Within LDA, AlVC2 (space group #156) is found to have a calculated E_gap of 0.00 eV.
Ca3Cu2FeO6 (space group P4/mmm) (+1% biaxial strain in the (001) plane) was studied in PBEsol, where its electronic DOS in a window of about ±0.4 eV centered on the Fermi energy equals 0.312 states/eV per atom, its degree of spin polarisation around EF equals -44.95 %, its largest atomic spin magnetic moment equals 2.852 μB, its strain energy per atom equals 2.755 meV atom⁻¹ and its mean biaxial stress (tension positive) equals 4.140 GPa.
Experiment gives HfGeO4 (I41/a) a volume of 10.34 Å³/atom (diffraction). Within MACE-MPA-0 (machine-learned potential), HfGeO4 (space group I-4m2) is found to have an atomic volume of 12.6 Å³ per atom.
Experiment gives CuCr2O4 (Fddd) an ordered moment of 2.61 μB (for Cr, 2 K, neutron powder diffraction). CuCr2O4 (space group Fd-3m) was studied in revTPSS, where its largest atomic spin magnetic moment equals 2.627 μB.